Simulation summary

With DFT-PBEsol, we obtain for Sc3LaAs4Te4 [Pm, #6] a formation enthalpy of -1.09 eV atom⁻¹. Calculations on P(O) (site 1 of 2) in Ti2O3 [Immm, #71] (1/27 substitution) with DFT (LDA) (remark: doubtful: it includes the strain energy of another functional's geometry) yield a ΔE_sub of 6.70 eV. Calculations on V(Zr)^{0} in ZrHfN2O [I4mm, #107] (25-atom host supercell, chemical potentials taken from the elemental phases) with r2SCAN+D3(BJ) yield a defect formation energy of 14.46 eV. With DFT-r2SCAN, we obtain for a (101)-oriented CoTi4Zr surface [P4/mmm, #123] (film 11.4 angstroms in thickness) a surface energy per unit area of 2.14 J/m². Calculations on a (001)-oriented NbTi2Si6 surface [C222, #21] (film 13.1 angstroms in thickness) with rev-vdW-DF2 yield a work function of 4.00 eV. Calculations on MoWGeSi3 [P4/mmm, #123] with HISS yield an electronic density of states near the Fermi level (within about 0.4 eV) of 0.061 states/eV per atom. Calculations on OsCs2O4 [I-42m, #121] with DFT-HSE06 yield an elastic tensor component C44 of 2.23 GPa, a Poisson's ratio (Hill) of 0.394, a longitudinal sound speed in the polycrystalline material of 2.121 km s⁻¹, a shear sound speed (polycrystalline) of 0.887 km s⁻¹ and a θ_D from the mean sound velocity of 96.53 K. With DFT-HSE06, we obtain for zircon-type VScO4 [I41/amd, #141] a theoretical largest gap near E_F of 4.168 eV and a theoretical occupied-unoccupied gap of 4.168 eV. When it is measured, the optical gap is 3.49 eV (77 K, lowest band of the luminescence excitation spectrum). Calculations on Mn(Cd) in cinnabar-phase CdTe (1/12 substitution) with DFT-r2SCAN yield a total spin moment per cell of 5 μB and a maximum local spin moment of 4.551 μB. With r2SCAN+D3(BJ)-ATM, we obtain for a (100)-oriented CdSrBaAs2 surface [Cmc21, #36] (film 6.7 angstroms in thickness) a conduction band minimum below the vacuum level of 3.01 eV. With DFT-HSE06, we obtain for Hg substituting for Zn (4-fold site) in KZn4P3 [R-3m] (1 in 16) a theoretical largest gap near E_F of 0.866 eV and a theoretical occupied-unoccupied gap of 0.866 eV. Calculations on Cu(Au) in delta-SnAu (1/16 substitution) with DFT-r2SCAN yield an electronic density of states near the Fermi level (within about 0.4 eV) of 0.318 states/eV per atom. With r2SCAN+D3(BJ)-ATM, we obtain for V(Se)^{0} (next to 4 Zn) in Zn3CdS2Se2 [Pm, #6] (32-atom host supercell, chemical potentials taken from the elemental phases) a defect formation energy of 3.97 eV. With r2SCAN+rVV10, we obtain for Bi4In8SeS3 [C222, #21] (remark: doubtful: it includes the strain energy of another functional's geometry) a formation enthalpy of -0.31 eV atom⁻¹. With LAK, we obtain for As(S) in laurite (RuS2) (1/16 substitution) (remark: doubtful: it includes the strain energy of another functional's geometry) a ΔE_sub of 1.41 eV. Calculations on Mg substituting for Ag in AgHg2BSe4 [I-4] (1 in 4) with SevenNet-l3i5 (machine-learned potential) yield a ΔE_sub of -2.14 eV.